Simulation summary

With r²SCAN, we obtain for monoclinic CdSiO3 (+2% strain along [010], no Poisson relaxation) a calculated band gap of 3.23 eV. Experiment gives unstrained CdSiO3 (P21/c) a band gap of 5.1 eV (powder, 10 K, synchrotron UV-VUV luminescence excitation edge).
Calculations on Hg5MgSe6 (R32) with LAK (remark: doubtful: so small a gap may close between the k-points) yield a calculated band gap of 0.07 eV.